First-principles data

Compound; Symmetry; System; Functional; Calculated band gap [eV]; experiment
CdP₄ (cadmium tetraphosphide); P2₁/c; +2.25% uniaxial strain along [001]; DFT-PBE; 0.37; unstrained CdP4 (P21/c): band gap = 0.91 eV
In₂GaAlO₆; P-6m2; -; DFT (LDA); 1.79; -